DFT results

formula & space group & case & theory & remark & result & observed \\
\hline
MgCr$_2$SnO$_6$ & R3 & in the MnCr$_2$SnO$_6$ lattice & HISS & - & largest spin moment on one atom 2.658 μB & - \\
CaZnAl$_6$ & P4/mmm & - & DFT-PBEsol & - & elastic constant C33 94.98 GPa; elastic constant C44 35.37 GPa; Poisson's ratio (Hill average) 0.335; longitudinal speed of sound in a polycrystal 5.801 km/s; transverse speed of sound in a polycrystal 2.887 km/s; elastic Debye temperature 358.3 K & - \\
Ir$_4$NbV$_3$ & I4/mmm & - & r2SCAN+rVV10 & - & formation energy -0.5 eV/atom & - \\
CuSn$_4$ & Ccce & +2% [010] uniaxial strain, lateral dimensions fixed & DFT-PBEsol & - & density of states within about 0.2 eV of the Fermi level 0.441 states/eV per atom; uniaxial stress, positive in tension 2.159 GPa & - \\
LiAgGa2Te4 & I-4 & +3.6% uniaxial strain along [110] & hybrid DFT (HSE06) & - & lattice constant c 11.73 Å; density 5.155 g/cm³; mean distance to the nearest neighbour 2.673 Å; shortest distance from Li to its first shell of neighbours 2.767 Å; longest distance from Li to its first shell of neighbours 2.802 Å; mean transverse strain -1.092 % & - \\
Nb3Mo3AgAl & R3 & - & MACE-MPA-0 (machine-learned potential) & without LO-TO splitting & highest zone-center phonon frequency 261 cm-1 & - \\
ZrZnCu & P-6m2 & in the ZrAuCu lattice & AM05+SOC & - & density of states within about 0.2 eV of the Fermi level 0.608 states/eV per atom; mean Fermi velocity 4.085 10⁵ m/s & - \\
B$_3$As$_2$Sb & Imm2 & uniaxial strain ∥ [010]: +3% & DD-r2SCANH & - & calculated smallest direct gap 1.754 eV & - \\
Au$_2$ZnSiS$_4$ & Pmn2$_1$ & - & vdW-DF-cx & doubtful: it includes the strain energy of another functional's geometry & formation energy -0.4 eV/atom & - \\
ZrW$_2$Mo$_2$C$_5$ & P3m1 & - & DFT-PBEsol & - & elastic constant C33 838.5 GPa; elastic constant C44 173.3 GPa; Poisson's ratio (Hill average) 0.250; longitudinal speed of sound in a polycrystal 7.413 km/s; transverse speed of sound in a polycrystal 4.279 km/s; elastic Debye temperature 642.0 K & - \\
ScNbRh$_4$ & F-43m & - & hybrid DFT (HSE06) & - & formation energy -0.5 eV/atom & - \\
Ru2Al3 & I4/mmm & -4.5% biaxial strain in the (110) plane & PET-MAD-S 1.6 (machine-learned potential) & - & energy relative to the unstrained cell 74.99 meV/atom; mean in-plane stress, positive in tension -21.61 GPa & - \\
Cs$_2$Sn$_2$O$_3$ & R-3m & - & hybrid DFT (HSE06) & - & volume 27 Å³/atom & Cs2Sn2O3 (Pnma): volume 26.63 Å³/atom (diffraction) \\
V$_2$GaC & R-3m & - & DFT-PBEsol & - & phonon-limited resistivity at 300 K 20 μΩ cm & - \\
Ca2RhCuGa & Imm2 & at 2 GPa & DFT (r2SCAN) & without LO-TO splitting & highest zone-center phonon frequency 239 cm-1 & - \\
Sr$_3$Al$_2$As$_3$P & C2 & - & PBEsol+D3 & - & calculated smallest direct gap 1.186 eV & - \\
SrMg$_3$O$_4$ & Cmmm & - & rigid-ion Morse (force field) & - & volume 11 Å³/atom & - \\
Ag$_2$ZnSnS$_4$ & I-4 & pressure: 8 GPa & PET-OMAD-S (machine-learned potential) & without LO-TO splitting & highest zone-center phonon frequency 384 cm-1 & - \\
In4GaP5 & I-4 & -3% uniaxial strain along [100] & N12-SX & - & calculated band gap 1.7 eV & unstrained Ga0.2In0.8P (alloy, F-43m): band gap 1.54 eV (single crystal, 300 K, direct, absorption) \\
HfTiInN & P-3m1 & - & MACE-MPA-0 (machine-learned potential) & - & shear modulus (Hill average) 78.15 GPa; Young's modulus (Hill average) 199.5 GPa; elastic constant C11 245.8 GPa; elastic constant C12 86.36 GPa; elastic constant C13 99.97 GPa; elastic constant C33 276.3 GPa & - \\
ordered Ta$_{0.5}$Nb$_{1.5}$Au & Amm2 & - & DFT-PBEsol & - & formation energy -0.2 eV/atom & - \\
Re$_2$CoZn & P4mm & - & DFT-PBEsol & - & longitudinal speed of sound in a polycrystal 4.819 km/s; transverse speed of sound in a polycrystal 2.369 km/s; elastic Debye temperature 335.7 K & - \\
WSn$_2$ & I4/mcm & - & DFT (LDA) & - & volume 20 Å³/atom & - \\
Mg2Pd3Sb & P-3m1 & -2.4% biaxial strain in the (0001) plane & HSEsol & - & density of states within about 0.2 eV of the Fermi level 0.286 states/eV per atom; energy relative to the unstrained cell 14.25 meV/atom; mean in-plane stress, positive in tension -6.095 GPa & - \\